| compound | space group | system | method | remark | result | expt. |
|---|---|---|---|---|---|---|
| HgS | P3121 | - | DFT-r2SCAN | - | D(E) averaged from about 0.2 eV below to about 0.2 eV above EF 0.303 states/eV per atom | - |
| 2H-NbSe₂ | P6₃/mmc | +3% [11̄00] uniaxial strain | rVV10 | - | mean atomic volume 23 Å3/atom | unstrained NbSe2 (P63/mmc): volume = 21.44 Å³/atom (diffraction) |
| Ag2SnGeTe4 | Fmm2 | - | DFT-PBEsol | - | heat of formation 0.0 eV per atom | - |
| Pd₃InSn₂ | P6̄m2 | at 4 gigapascals | DFT-r2SCAN | - | mean atomic volume 20 Å3/atom | - |
| Pt₁₀NiPd | C2/m | - | PBEsol+DMFT | - | largest local d moment surviving at long times in the paramagnet 0.339 Bohr magnetons; largest instantaneous d-shell magnetic moment 1.060 Bohr magnetons; quasiparticle mass enhancement factor m*/mb 1.145 | - |
| YSeCl | Pmmn | - | MS2 | doubtful | hole effective mass (harmonic mean over directions) 0.731 m₀ | - |
| GaS | R-3m | +2.4% uniaxial strain along [11-20] | r2SCAN+D3(BJ) | doubtful | electron band mass 0.49 m₀ | - |
| Sc4In2GaN7 | I4mm | - | PET-OMAD-S (machine-learned potential) | - | lowest optical phonon frequency at Γ (imaginary shown as negative) -99.21 cm^-1 | - |
| C₄H₉NSe₃ | P2₁2₁2₁ | - | rVV10 | - | hole effective mass (harmonic mean over directions) 1.289 m₀ | - |
| Pd5Ag2Te | I4mm | -2.4% uniaxial strain along [001] | optB88-vdW | - | D(E) averaged from about 0.2 eV below to about 0.2 eV above EF 0.441 states/eV per atom | - |
| Nb2VS4Te2 | P3m1 | - | PBEsol+DMFT | - | largest local d moment surviving at long times in the paramagnet 0.812 Bohr magnetons; largest instantaneous d-shell magnetic moment 2.022 Bohr magnetons; quasiparticle mass enhancement factor m*/mb 1.437 | - |
| CAl₄Cl₆O | R3m | - | DFT-r2SCAN | - | computed direct band gap 2.852 eV | - |
| NaAg₂AlCl₆ | R3 | - | DD-PBE0 | - | computed band gap 5.3 eV | - |
| PbRuO₃ | P2₁/m | - | MACE-MPA-0 (machine-learned potential) | doubtful: it relaxed to a cell whose proportions differ from the given one's by over 8% | mean atomic volume 14 Å3/atom | - |
| Sb₄MnSe₈ | R3̄m | - | rev-vdW-DF2 | - | magnetic moment per atom 0.3 μB/atom | - |
| InGaS₃ | Cmc2₁ | +2.4% (010) biaxial strain, out-of-plane dimension fixed | r2SCAN+D3(BJ) | - | hole effective mass (harmonic mean over directions) 0.872 m₀; strain energy 11.34 meV/atom; mean in-plane stress σ∥ (positive = tensile) 3.358 GPa | - |
| Ti₃Cr₂ | I4/mmm | - | DFT-PBEsol | - | heat of formation 0.1 eV per atom | - |
| LuAlH₆ | R3̄m | at 6 gigapascals | r2SCAN+D4 | doubtful | hole effective mass (harmonic mean over directions) 0.449 m₀ | - |
| Al₆AsP₅ | Cm | - | DFT-r2SCAN | - | hole effective mass (harmonic mean over directions) 0.348 m₀ | - |
| FePt₆Ni | P4/mmm | -2% isotropic strain within the (001) plane | WC | - | D(E) averaged from about 0.2 eV below to about 0.2 eV above EF 1.113 states/eV per atom; maximum spin magnetic moment on a single atom 3.126 Bohr magnetons | - |
| MgCdZnHgTe₄ | Pmm2 | -2% [010] uniaxial strain | optB86b-vdW | - | computed band gap 0.5 eV | - |
| NiMoF₆ | R3̄ | +2.4% [0001] uniaxial strain | M06-SX | - | computed band gap 2.9 eV | - |
| η2-AlCu | - | +0.75% isotropic strain within the (001) plane | BLYP | - | D(E) averaged from about 0.2 eV below to about 0.2 eV above EF 0.221 states/eV per atom; strain energy 1.035 meV/atom; mean in-plane stress σ∥ (positive = tensile) 1.442 GPa | - |
| Ga₃Al₃N₅P | Pmm2 | - | MGGAC | - | computed band gap 0.0 eV | - |
| In₃Ga₃P₂As₄ | P3m1 | - | DFT-r2SCAN | - | electron band mass 0.04 m₀ | - |
| BaHfAs₂O₈ | P3̄m1 | - | DFT-r2SCAN | - | θD from elastic constants 364.9 K | - |
| LaIn₃ | Pm3̄m | - | PET-MAD-S 1.6 (machine-learned potential) | - | heat of formation -0.6 eV per atom | formation enthalpy = -49.94 kcal/mol (AuCu3 type, 298 K, DTA) |
| YCu₂Sn₂ | P4/nmm | +1% isotropic strain within the (001) plane | DFT-r2SCAN | - | unit-cell edge length a 4.385 Å; c 10.63 Å; ρ 7.369 g/cc; mean nearest-neighbor separation 2.697 Å; minimum distance from Sn to its nearest neighbors 2.483 Å; longest Sn bond length in the first coordination shell 2.638 Å | - |
| PbZn₆S₇ | R3m | - | DFT-PBEsol | - | heat of formation -0.7 eV per atom | - |
| Cu₃Ag | Pmm2 | - | DFT (LDA) | doubtful | ⟨vF⟩ 9.414 10⁵ m/s | - |
| RuCo2NiRh2Al6 | Pmm2 | - | DFT-r2SCAN | - | computed band gap 0.0 eV | - |
| θ-Al2O3 | C2/m | +2.4% uniaxial strain along [100] | DFT-HSE06 | - | mean atomic volume 9 Å3/atom | unstrained Al2O3 (C2/m): volume = 9.37 Å³/atom (diffraction) |